DFT results

We ran rigid-ion Morse (force field) on ZrTi2GeO8 [Cmm2, #35] and found that its volume is 11 A^3/atom.
When Ir6Al2B [Fm-3m, #225] is calculated with r2SCAN+rVV10, the volume is 13 A^3/atom.
We ran GGA-PBEsol on Ni3In4 [C2/m, #12] and found that its volume is 18 A^3/atom.
When Ir2Co2NiAl5 [P2/m, #10] is calculated with GGA-PBEsol, the volume is 12 A^3/atom.
We ran r²SCAN on Sc6Se5S [C2/m] and found that its volume is 20 A^3/atom.
We ran r²SCAN on Y3LuZn4P4O4 [Pm, #6] and found that its volume is 16 A^3/atom.
When SrMn2F6 [C2/m, #12] is calculated with CHGNet 0.3.0 (machine-learned potential) (remark: not the ground state), the volume is 17 A^3/atom.
When Y2PtTe [R-3m, #166] is calculated with SevenNet-0 (machine-learned potential), the volume is 28 A^3/atom.
We ran GGA-PBEsol on Pd2AuSn4 [R-3m, #166] and found that its volume is 22 A^3/atom.
When TiCu2 [P6_3/mmc, #194] is calculated with r²SCAN, the volume is 13 A^3/atom.
When ordered Mg0.5Cd0.5S [P-4m2, #115] is calculated with r²SCAN, the volume is 24 A^3/atom.
When ZrWS3Se [Pm, #6] is calculated with r2SCAN+rVV10, the volume is 21 A^3/atom.
We ran r²SCAN on NaLi2CrO4 [I-42m, #121] and found that its volume is 11 A^3/atom.
When CaAg2Ge2 [I4/mmm, #139] is calculated with r²SCAN, the volume is 20 A^3/atom. In experiments on it, the volume is 20.49 Å³/atom (diffraction).
When Mg3Zn4Cd2Se9 [Cm] is calculated with GGA-PBEsol, the volume is 25 A^3/atom.
When Mg4Sc5Rh [P4/mmm, #123] is calculated with r²SCAN, the volume is 22 A^3/atom.
We ran MACE-MPA-0+D3(BJ) (machine-learned potential) on Be2GeSiAs3P [P1, #1] and found that its volume is 18 A^3/atom.
We ran GGA-PBEsol on HfZr2NbN4 [R3m, #160] and found that its volume is 11 A^3/atom.
We ran SevenNet-0 (machine-learned potential) on FeCu2Al4 [R-3m, #166] and found that its volume is 14 A^3/atom.
When LuScB2O6 [R-3, #148] is calculated with GGA-PBEsol, the volume is 11 A^3/atom.
We ran GGA-PBEsol on Ir2Ni8Zn [C2/m, #12] and found that its volume is 11 A^3/atom.
When Y3Ag3Si2Ge [P-62m, #189] is calculated with GGA-PBEsol, the volume is 20 A^3/atom.
When Au2Ni3Sn2 [R-3m, #166] is calculated with r²SCAN, the volume is 16 A^3/atom.
We ran r²SCAN on Cs2LiIrBr6 [P-3m1, #164] and found that its volume is 32 A^3/atom.